Computed values

BaB2GeO6 in R-3 by HSE06 hybrid DFT => lattice constant a 4.842 Å, cell parameter along the c axis 17.32 Å
Zr5Pb3O in P63/mcm, Pb_{Zr}[0] (17-fold site), 36-atom cell, from the pure elements by HSE06 hybrid DFT (remark: doubtful: it includes the strain energy of another functional's geometry) => formation energy E_f 2.18 eV
TiMo7N8 in P-6m2, Sb_{Mo} (site 3 of 4), 4.76% Sb by r2SCAN meta-GGA => density of states N(E) averaged over approximately EF ± 0.4 eV 0.383 states/eV per atom
PdTl2Cl6 in Fm-3m by mTASK => calculated band gap 2.16 eV
Ta3WMo2 in Cmmm by PET-OMAD-S (machine-learned potential) => bulk elastic modulus 224 GPa
ordered Ge0.125Si0.875 in I-42m, Sb_{Si} (site 2 of 3), 1 in 28 by r2SCAN meta-GGA => lattice constant a 5.502 Å, cell parameter along the c axis 10.95 Å, mean distance between the dopant and its 4 nearest neighbours 2.567 Å, relative change in volume per atom 1.540 %
PtSSe in P-3m1, In_{Pt}, 1 in 8 by DFT-LDA => density of states N(E) averaged over approximately EF ± 0.4 eV 0.238 states/eV per atom
ordered LaP0.2As0.8 in Immm, (010) slab, 6.1 Å film by r2SCAN+D3(BJ)-ATM => E_vac − E_CBM 3.37 eV
Ca2NI in P63/mmc, Sr substituting for Ca, 1 in 16 by HSE06 hybrid DFT (remark: doubtful: it includes the strain energy of another functional's geometry) => substitution energy E_sub 0.26 eV
CsRbAuCl in R3m, K substituting for Rb, 1 in 7 by r2SCAN meta-GGA => lattice constant a 4.861 Å, cell parameter along the c axis 24.46 Å, mean distance between the dopant and its 6 nearest neighbours 3.323 Å, relative change in volume per atom -0.962 %
Co3Pd2CuSe8 in R3m, Bi substituting for Pd (4-fold site), 1 in 4 by SOGGA (remark: doubtful: it includes the strain energy of another functional's geometry) => substitution energy E_sub 1.68 eV
PdNiAu2Sn6 in P21/c, (010) slab, 12.8 Å film by HSE06 hybrid DFT => E_vac − EF 4.32 eV
Al6PAs5 in C2, (100) slab, 6.0 Å film by HISS => calculated smallest direct gap 1.331 eV
ZnGa2S2Te2 in P1 by HSE06 hybrid DFT => formation energy from the elements -0.64 eV/atom
NbPt2 in I4/mmm, (110) slab, 11.9 Å film by vdW-DF-cx => density of states N(E) averaged over approximately EF ± 0.2 eV 0.568 states/eV per atom
SrRu2O6 in P-31m, Ir_{Ru}, 1 in 6 by M08-HX (remark: doubtful: the cells may be in different spin or electronic states, so their differences needn't come from the stated change) => calculated widest band gap in the vicinity of the Fermi level 2.464 eV [experiment: undoped SrRu2O6 (P-31m): band gap 0.4 eV (single crystal, 10 K, Ru L3 RIXS)]
Nb2IrSi2 in C2/m, Bi_{Si} (next to 1 Ir, 7 Nb and 1 Si), 1 in 12 by r2SCAN+SOC => substitution energy E_sub 3.28 eV
WNi3Ga2 in P4/mmm by TM => calculated band gap 0.00 eV
Rb2TeO4 in I4/mmm, F_{i}[0], 35-atom cell by r2SCAN+rVV10 => total magnetic moment per cell 1 μB, maximum atom-resolved spin moment 0.157 μB
akimotoite (MgSiO3) in R-3, Y_{Mg}, 1 in 8 by r2SCAN+D3(BJ)-ATM => substitution energy E_sub 3.58 eV
Ag2Te2Se in C2/m, (100) slab, 6.9 Å film by mBEEF => density of states N(E) averaged over approximately EF ± 0.2 eV 0.625 states/eV per atom
Sc2RuCo in Fm-3m, (110) slab, 8.8 Å film by r2SCAN meta-GGA => mean nearest-neighbor separation 2.644 Å, slab thickness between the outermost nuclei 6.672 Å, separation of the closest pair of atoms 2.582 Å
Fe2AlGe in P4/mmm, Al_{Ge}[0], 32-atom cell by DFT-LDA (remark: doubtful) => total magnetic moment per cell 2.739 μB
ordered Ti0.25Hf0.75Se2 in P2/m by r2SCAN-L (remark: doubtful: it includes the strain energy of another functional's geometry) => formation energy from the elements -1.41 eV/atom
LiSrP in P4/nmm, V_{Li}[0], 24-atom cell, from the pure elements by HSE06 hybrid DFT => formation energy E_f 2.23 eV
TiSnPtS6 in Cm, two-dimensional structure, 1 layer by rVV10 => formation energy from the elements -0.68 eV/atom
Hf2TaRu in P4/mmm, Sc_{Hf}, 1 in 16 by r2SCAN meta-GGA => lattice constant a 3.217 Å, cell parameter along the c axis 7.127 Å, mean distance between the dopant and its 13 nearest neighbours 2.998 Å, relative change in volume per atom 0.038 %
ordered CdS0.4Se0.6 in I-4m2, (100) slab, 6.3 Å film by HSE06 hybrid DFT => VBM depth below vacuum 6.19 eV
Ir3Rh in Pm-3m, (111) slab, 17.6 Å film by DFT-LDA => E_vac − EF 5.74 eV
PuSbTe in P4/nmm, (100) slab, 6.4 Å film by DFT (PBEsol) => surface formation energy 1.01 J/m²
BaSr2Zn4 in Immm, (100) slab, 4.4 Å film by DFT (PBEsol) => surface formation energy 0.59 J/m²
W2Cr in Cmcm by DFT-LDA (remark: doubtful: it includes the strain energy of another functional's geometry) => formation energy from the elements 0.09 eV/atom